AuI in C2/m, sheet, 2 layers by HSE06+D3(BJ) -> theoretical energy band gap 2.43 eV
Ir<sub>2</sub>Pt(0001) surface in P-3m1, 6.7 Å film by r2SCAN meta-GGA -> theoretical energy band gap 0.00 eV
Ni<sub>2</sub>PtF<sub>8</sub> in C2/m by PBEsol+DMFT (remark: not the ground state) -> theoretical energy band gap 2.86 eV
CaAuSb in P63mc, (10-10) surface, 16.1 Å film by HSE06 hybrid DFT -> theoretical energy band gap 0.45 eV
Pd<sub>2</sub>CoNiGe<sub>2</sub> in P-4m2 by HSE06 hybrid DFT -> theoretical energy band gap 0.00 eV
MnPtRhPd<sub>6</sub> in Cm by DFT-LDA (remark: not the ground state) -> theoretical energy band gap 0.00 eV
tantalum tetratelluride in P4/mcc by PBEsol+SOC -> theoretical energy band gap 0.00 eV [expt.: band gap = 0 eV (metallic, no gap)]
BaBi<sub>3</sub> in Pm-3m by HISS -> theoretical energy band gap 0.00 eV
ordered ZnS<sub>0.75</sub>Te<sub>0.25</sub>(11-20) surface in R3m, 3.9 Å film by HSE06 hybrid DFT -> theoretical energy band gap 3.75 eV
MgTiRhPt in P-42m by MS-B86bl -> theoretical energy band gap 0.00 eV
Ti<sub>6</sub>In<sub>2</sub>N(111) surface in Fm-3m, 9.5 Å film by HSE06 hybrid DFT -> theoretical energy band gap 0.00 eV
ordered Sr<sub>0.5</sub>Ca<sub>0.5</sub>O<sub>2</sub> in C2/m by HISS -> theoretical energy band gap 5.33 eV
Ta<sub>2</sub>AgAl<sub>3</sub>(10-10) surface in P6<sub>3</sub>/mmc, 4.5 Å film by r2SCAN meta-GGA -> theoretical energy band gap 0.00 eV
Ni<sub>3</sub>Cu<sub>5</sub> in Cmmm by HSE06 hybrid DFT -> theoretical energy band gap 0.00 eV
La<sub>3</sub>Ni<sub>4</sub>InGa in Cm by DFT (PBEsol) -> theoretical energy band gap 0.00 eV
SnGe<sub>2</sub>(100) surface in I-4m2, 6.3 Å film, hydrogen-capped by HSE12+SOC -> theoretical energy band gap 1.61 eV
TiRuIrSn in Imm2 by HSE06 hybrid DFT -> theoretical energy band gap 0.00 eV
YRe<sub>4</sub>Si<sub>2</sub>(001) surface in P4<sub>2</sub>/mnm, 6.2 Å film by SG4 -> theoretical energy band gap 0.00 eV
BaNiSi(100) surface in P4/nmm, 10.0 Å film by r2SCAN+rVV10 -> theoretical energy band gap 0.00 eV
MgZnTe2 in Fdd2 by r2SCAN meta-GGA -> theoretical energy band gap 2.42 eV
Ba<sub>3</sub>Hf<sub>3</sub>AsP<sub>5</sub> in Cm by HSE06 hybrid DFT -> theoretical energy band gap 0.00 eV
Sn3ZnO4 in Amm2, sheet, 2 layers by BEEF-vdW -> theoretical energy band gap 1.42 eV
Co<sub>3</sub>Ni<sub>2</sub>Si<sub>5</sub>(110) surface in P4/mmm, 7.9 Å film by DFT (PBEsol) -> theoretical energy band gap 0.00 eV
magnesium sulphide in P4<sub>2</sub>/mnm by r2SCAN meta-GGA -> theoretical energy band gap 4.08 eV
Ta<sub>3</sub>AgAu in I4mm by HSE06 hybrid DFT -> theoretical energy band gap 0.00 eV
InGa<sub>3</sub>AlSb<sub>5</sub>(010) surface in Cm, 6.6 Å film by HSE06 hybrid DFT -> theoretical energy band gap 0.61 eV
Pd<sub>2</sub>AuZn, (110) slab, about 9 Å thick, with Ag for the outermost Au by HSE03 -> theoretical energy band gap 0.00 eV
MgLa<sub>2</sub>HfO<sub>6</sub>(11-20) surface in R-3, 5.7 Å film by HISS -> theoretical energy band gap 5.52 eV
SrY4Se5 in C2/m, (100) surface, 11.8 Å film by HSE06 hybrid DFT -> theoretical energy band gap 0.00 eV
Sc2Ga3AlN6 in Cmmm by r2SCAN+rVV10 -> theoretical energy band gap 0.95 eV
Nb<sub>2</sub>VMo in Fm-3m by HSE06 hybrid DFT -> theoretical energy band gap 0.00 eV
Ba<sub>2</sub>GeO<sub>2</sub>Te<sub>2</sub> in P2<sub>1</sub>/m by HSE06 hybrid DFT -> theoretical energy band gap 1.50 eV